1. NiRuAl2 [P4/mmm]: PET-OMat-S (machine-learned potential) mean atomic volume 13 Å³/atom
2. BeZnS2 [P-4m2], -2.4% uniaxial strain along [100]: DFT-LDA mean atomic volume 16 Å³/atom
3. rhombohedral KNbO3 [R3m]: LAK mean atomic volume 13 Å³/atom; vs experimental value: KNbO3 (P4mm): volume 12.98 Å³/atom (diffraction)
4. disodium oxide (Na2O) [Fm-3m, no. 225]: GGA-PBEsol mean atomic volume 14 Å³/atom; vs experimental value: volume 14.25 Å³/atom (diffraction)
5. MgZnO2 [P3m1], -0.75% biaxial strain in the (0001) plane: rigid-ion Morse (force field) mean atomic volume 12 Å³/atom
6. IrPt [P4/mmm, no. 123]: PET-OMAD-S (machine-learned potential) mean atomic volume 15 Å³/atom
7. 3C-carborundum, under uniaxial strain of +4.5% in the [111] direction: GFN1-xTB (tight binding) mean atomic volume 12 Å³/atom; vs experimental value: unstrained SiC (F-43m): volume 10.35 Å³/atom (diffraction)
8. aluminium arsenide (AlAs): PET-OMat-S+D3(BJ) (machine-learned potential) mean atomic volume 23 Å³/atom; vs experimental value: volume 22.67 Å³/atom (diffraction)
9. omeiite (OsAs2) [Pnnm]: rSCAN mean atomic volume 17 Å³/atom; vs experimental value: volume 16.66 Å³/atom (298 K, diffraction)
10. CuAl [P213, no. 198]: PET-OMAD-S (machine-learned potential) mean atomic volume 13 Å³/atom; vs experimental value: CuAl (C2/m): volume 14.03 Å³/atom (diffraction)
11. galena (lead sulphide), under 2 GPa: PET-OMAD-S (machine-learned potential) mean atomic volume 25 Å³/atom; vs experimental value: PbS (Fm-3m) at ambient pressure: volume 25.98 Å³/atom (200 K, diffraction)
12. YCd [Pm-3m, no. 221]: DFT-LDA mean atomic volume 24 Å³/atom; vs experimental value: volume 25.72 Å³/atom (diffraction)